Q: What does r2SCAN give for Zn5In2S8 (zinc indium sulfide) (space group I-4m2, no. 119) (+1.6% uniaxial strain along [110])?
A: The CBM effective mass is 0.20 m0.

Task: estimate the PBEsol result for HfZr2PdNi3Sb4 (space group Pm, no. 6) (+1.6% biaxial strain in the (001) plane, other dimensions held).
Answer: mean density of states in a window of roughly ±0.4 eV centred on E_F 0.502 states/eV per atom, energy difference ΔE with respect to the unstrained lattice 7.047 meV per atom and avg. in-plane stress (+ = tension) 3.685 GPa

Q: What does HSE06 give for Cu2CdGeSe4 (space group P1) (remark: doubtful: it includes the strain energy of another functional's geometry)?
A: The energy per atom referenced to the I-42m atomic arrangement is 17.24 meV per atom.

Task: estimate the HSE06 result for intermetallic VAu3 (space group Pm-3m, no. 221) (on the lattice of VPt3) (remark: doubtful).
Answer: G_Hill 41.07 GPa, VRH Young's modulus 115.5 GPa, Poisson's ratio ν_H in the Hill approximation 0.407, longitudinal sound speed in the polycrystalline material 3.816 km/s, polycrystalline transverse sound velocity 1.514 km/s and θ_D^el 207.7 K

Q: What does HSE06 give for Zn3V2O8 (zinc vanadium oxide) (space group R-3m, no. 166) (-1% biaxial strain in the (0001) plane)?
A: The strain along the (0001) plane normal is 0.785 %.

Q: What does PBEsol give for Ga4SbAs3 (space group Cm, no. 8) (-1.5% uniaxial strain along [001])?
A: The mean atomic volume is 23.9 Å³/atom.

Q: What does GFN1-xTB (tight binding) give for GeSi5 (space group C222, no. 21) (+3% biaxial strain in the (001) plane) (remark: doubtful: the gap is so narrow that the bands may be inverted)?
A: The CBM effective mass is 0.39 m0.

Q: What does PBE0 give for orpiment (As2S3)?
A: The theoretical E_g (direct) is 3.712 eV.
Measurements on As2S3 (phase not stated) find a smallest direct gap of 2.9 eV (single crystal, optical absorption and reflectivity).

Q: What does HSE06+D3(BJ) give for C21H12OSe2 (space group P2/c, no. 13) (remark: doubtful: the cells may differ in a second way, such as a distortion that only some of them made, so their differences needn't come from the stated change)?
A: The theoretical VBM–CBM gap is 1.67 eV.

Task: estimate the PET-MAD-S 1.6 (machine-learned potential) result for C40 TiSi2 (space group P6_222, no. 180) (+1% biaxial strain in the (10-10) plane).
Answer: energy difference ΔE with respect to the unstrained lattice 2.798 meV per atom and avg. in-plane stress (+ = tension) 3.193 GPa

Q: What does r2SCAN give for LaMnSiN (space group P4/nmm, no. 129) (remark: doubtful)?
A: The bulk modulus K is 113 GPa.

Q: What does HSE06+D3 give for C16H4Cl4N4 (space group P-1, no. 2) (at 6 GPa)?
A: The CBM effective mass is 1.06 m0.

Q: What does r2SCAN give for CuAgIn2S3Te (space group Cm)?
A: The mean atomic volume is 24.8 Å³/atom.

Q: What does mTASK give for chalcopyrite CdSnAs2 (-0.75% biaxial strain in the (110) plane)?
A: The median energy of optical transitions is 4.005 eV.

Q: What does r2SCAN give for SnV2S5Te (space group P3m1) (+1.5% biaxial strain in the (0001) plane, other dimensions held)?
A: The net spin moment is 0.22 μB/atom.

Q: What does PBEsol give for intermetallic TiFe4In (space group F-43m, no. 216) (remark: doubtful)?
A: The theoretical VBM–CBM gap is 0.00 eV.

Q: What does PBEsol give for TaNbAu8 (space group P4/m)?
A: The formation energy from the elements is -0.04 eV per atom.

Task: estimate the PBE0-1/3 result for tetragonal AgInS2 (+1.5% biaxial strain in the (001) plane).
Answer: theoretical E_g (direct) 2.777 eV
Experimentally, unstrained AgInS2 (chalcopyrite, I-42d) has a band gap of 1.9 eV.

Task: estimate the PBEsol result for Ge2SnC2 (space group Ima2, no. 46).
Answer: formation energy from the elements 0.62 eV per atom

Task: estimate the LDA result for CdSiSe (space group P3m1, no. 156) (at 1 GPa).
Answer: mean density of states in a window of roughly ±0.2 eV centred on E_F 0.336 states/eV per atom and average v_F 7.978 10⁵ m/s

Task: estimate the PBEsol result for anti-CdI2-type Ta2C.
Answer: lowest zone-center optical phonon frequency (negative if imaginary) 129.1 cm^-1

Q: What does PBEsol give for KBa2O6Cl (space group R-3m, no. 166) (remark: without LO-TO splitting)?
A: The highest-frequency Γ mode without LO–TO splitting is 664 cm^-1.

Task: estimate the PBEsol result for Sn3Zn4S3Se4 (space group R3m, no. 160).
Answer: density ρ 5.302 g/cc, avg. NN distance r_NN 2.511 angstrom, lattice parameter a 3.897 angstrom, lattice parameter c 73.57 angstrom and mean bond length between the Zn site and its 6 nearest neighbours 2.853 angstrom

Task: estimate the HSE06 result for Fe5In2Si (iron indium silicide) (space group Fmmm, no. 69) (remark: not the ground state).
Answer: net spin moment 1.24 μB/atom

Q: What does PBEsol give for Hf2NbMn3 (space group R-3m)?
A: The mean atomic volume is 15.0 Å³/atom.

Q: What does HSE06+D3(BJ) give for C9H5F3MoO3 (space group P1, no. 1) (at 4 GPa)?
A: The mean atomic volume is 9.9 Å³/atom.
Measurements on C9H5F3MoO3 (P1) at ambient pressure find a volume of 12.06 Å³/atom (123 K, diffraction).

Q: What does r2SCAN give for VMn2GaO6 (vanadium manganese gallium oxide) (space group R3, no. 146) (-1.6% biaxial strain in the (0001) plane)?
A: The strain along the (0001) plane normal is 1.463 %.

Q: What does HSE06 give for intermetallic FePdAl2 (space group P4/mmm, no. 123) (on the lattice of FeNiAl2) (remark: without LO-TO splitting)?
A: The highest-frequency Γ mode without LO–TO splitting is 523 cm^-1.

Q: What does PET-OMat-S (machine-learned potential) give for Na2MoOCl5 (space group I4mm)?
A: The mean atomic volume is 30.2 Å³/atom.

Q: What does PBEsol give for WHf3S4Se4 (space group R3m, no. 160)?
A: The mean density of states in a window of roughly ±0.4 eV centred on E_F is 0.368 states/eV per atom.

Q: What does EAM (force field) give for intermetallic Pt2CuAl4 (space group I4/mmm, no. 139) (remark: without LO-TO splitting)?
A: The highest-frequency Γ mode without LO–TO splitting is 298 cm^-1.

Task: estimate the SOGGA result for InCrFBrCl (space group Pmm2, no. 25) (spins alternating (001) planes).
Answer: mean density of states in a window of roughly ±0.2 eV centred on E_F 0.313 states/eV per atom and largest single-site spin moment (m_max) 3.626 μ_B